How well do first-principles methods describe C12H16CdN2O8 (C2/m)?

Volume
- experiment: 9.86 Å³/atom (293 K, diffraction)
- calculated, r2SCAN+rVV10: 9.31 Å³/atom
- calculated, HSE06+D3(BJ): 9.649 Å³/atom
- calculated, r2SCAN+D3(BJ): 9.409 Å³/atom
- calculated, r2SCAN+D3(BJ)-ATM: 9.489 Å³/atom
- calculated, rVV10: 9.58 Å³/atom